{"formula": "zinc oxide", "sg": "No. 160", "experiment": "ZnO (P63mc): density = 5.61 g/cm³ (bulk)", "xc": "r2SCAN", "unit-cell edge length a [angstrom]": 3.236, "length of lattice vector c [angstrom]": 23.58, "density ρ [g/cm³]": 5.686, "mean distance to the closest neighbouring atom [angstrom]": 1.976, "d_min(Zn–first shell) [angstrom]": 1.975, "maximum distance from Zn to its first-shell neighbors [angstrom]": 1.981}
{"formula": "KAuTe", "sg": "No. 194", "xc": "mBEEF", "enthalpy of formation [eV atom⁻¹]": -0.86}
{"formula": "In₃AlSbAs₃", "sg": "No. 25", "xc": "r2SCAN", "remark": "without LO-TO splitting", "highest Γ-point phonon frequency [cm⁻¹]": 328}
{"formula": "TaRuP", "sg": "F-43m", "xc": "PET-MAD-S 1.6+D3(BJ) (machine-learned potential)", "cell volume per atom [A^3/atom]": 16.5}
{"formula": "Cu2MoBr6", "sg": "R-3", "xc": "PBEsol+DMFT", "largest paramagnetic-state d-shell local moment at long times [μ_B]": 2.198, "maximum equal-time d-shell moment [μ_B]": 2.639}
{"formula": "Ca₂Rh₃Al", "sg": "No. 166", "xc": "OFR2", "calculated energy band gap [eV]": 0.00}
{"formula": "Cd2ZnSTe2", "sg": "Cm", "xc": "r2SCAN", "remark": "without LO-TO splitting", "highest Γ-point phonon frequency [cm⁻¹]": 290}
{"formula": "Sr₂Cu₂HfSe₅", "sg": "No. 12", "xc": "r2SCAN", "enthalpy of formation [eV atom⁻¹]": -1.45}
{"formula": "aluminum phosphate", "sg": "No. 4", "case": "-2.4% biaxial strain parallel to (001)", "experiment": "unstrained AlPO4 (P3221): volume = 12.88 Å³/atom (298 K, diffraction)", "xc": "r2SCAN", "cell volume per atom [A^3/atom]": 14.7}
{"formula": "MgNbCo₂", "sg": "No. 123", "xc": "r2SCAN", "min. optical phonon freq. at Γ (imag. as negative) [cm⁻¹]": 167.5}
{"formula": "NiSn", "sg": "P63/mmc", "case": "+0.75% uniaxial strain along [0001]", "xc": "OFR2", "calculated energy band gap [eV]": 0.00}
{"formula": "Ru₅TiSi₄", "sg": "No. 123", "xc": "MS2", "electronic DOS in a window of about ±0.2 eV centered on the Fermi energy [states/eV per atom]": 0.217}